Computed values

In₂NP in P4̄m2
functional: PET-OMAD-S (machine-learned potential)
shear modulus (Hill average): 39.25 GPa
Young's modulus (Hill average): 103.0 GPa
elastic constant C11: 170.2 GPa
elastic constant C12: 36.14 GPa
elastic constant C13: 70.47 GPa
elastic constant C33: 125.4 GPa

tetragonal germanium dioxide
functional: PET-OMAD-S (machine-learned potential)
shear modulus (Hill average): 130.3 GPa
Young's modulus (Hill average): 328.4 GPa
elastic constant C11: 285.4 GPa
elastic constant C12: 177.1 GPa
elastic constant C13: 164.7 GPa
elastic constant C33: 528.9 GPa
measured: shear modulus 150 GPa (tetragonal), Young's modulus 378 GPa (tetragonal, isotropic average), C11 337.2 GPa (single crystal, ultrasonics), C12 188.2 GPa (single crystal, ultrasonics), C13 187.4 GPa (single crystal, ultrasonics), C33 599.4 GPa (rutile structure, 298 K)